Computed values

## Zn4RuSc2 (space group P4/nmm), (100) face, 10.0 Å film
r²SCAN results
calculated Eg: 0.00 eV

## SnZr2, (100) film, about 8 Å thick
GGA-PBEsol results
calculated Eg: 0.00 eV

## PbCs2Cl2Br2 (space group I4/mmm)
HSE results
calculated Eg: 3.37 eV

## calcium pyrovanadate (space group C2/m), (110) face, 11.2 Å film
GGA-PBEsol results
calculated Eg: 3.24 eV
measured: bulk Ca2V2O7 (P-1): band gap = 2.67 eV (powder, UV-visible absorption edge)

## W5Ta6Ti (space group Immm), (001) face, 6.8 Å film
HSE results
calculated Eg: 0.00 eV

## CaAu3Zn3 (space group P63/m), (0001) surface, 6.3 Å film
HSE12 results
calculated Eg: 0.00 eV

## SnNi2Y2, (010) film, about 11 Å thick, with Au for the outermost Ni
HISS results
calculated Eg: 0.00 eV

## Cd12GdLa3 (space group P-6m2)
HISS results
calculated Eg: 0.00 eV

## Al2Pd4Mg3 (space group P-3m1), (11-20) face, 8.7 Å film
HSE results
calculated Eg: 0.00 eV

## WTe2 (space group P-6m2), sheet, 3 layers
rVV10 results
calculated Eg: 0.93 eV
measured: WTe2 (1T' monolayer, Pmn21): band gap = 0.06 eV (monolayer, film, ARPES)

## tellurium dioxide (space group Fdd2)
GGA-PBEsol results
remark: doubtful: it relaxed to a cell whose proportions differ from the given one's by over 8%
calculated Eg: 3.40 eV
measured: TeO2 (amorphous): optical gap = 3.37 eV

## NiCu5 (space group Amm2), (010) surface, 7.5 Å film
vdW-DF2 results
calculated Eg: 0.00 eV

## AgYS2 (space group C2/m)
HISS+SOC results
calculated Eg: 3.53 eV

## MoZrSi (space group Pnma)
SCAN+rVV10 results
calculated Eg: 0.00 eV

## NbCs2I6 (space group Fm-3m)
LDA results
calculated Eg: 0.00 eV

## CoFeSi (space group P-62m), (10-10) face, 20.3 Å film
HISS results
calculated Eg: 0.00 eV